tetragonal O8 S1 Te3 Y8 (P4/mmm), pressurized to 2 GPa / PBEsol / cell parameter a: 3.828 Å / lattice parameter c: 24.10 Å / ρ: 5.895 g/cc / average nearest-neighbour interatomic distance: 2.427 Å / smallest first-neighbour distance of sulfur: 3.239 Å / longest S bond length in the first coordination shell: 3.962 Å
monoclinic Ge1 O8 Si2 Zr1 (C2/m), +2.4% equibiaxial strain in (001) / r2SCAN / electron effective mass m*: 1.19 m_0
hexagonal Cd1 S1 (P63/mmc) / PBE / cell volume per atom: 21.1 A^3/atom [observed: Cd1 S1 (F-43m): volume = 24.81 Å³/atom (diffraction)]
Cs2CaH2Cl2 (P4/mmm) / PBE+D4 (remark: doubtful) / hole effective mass (harmonic mean over directions): 4.968 m_0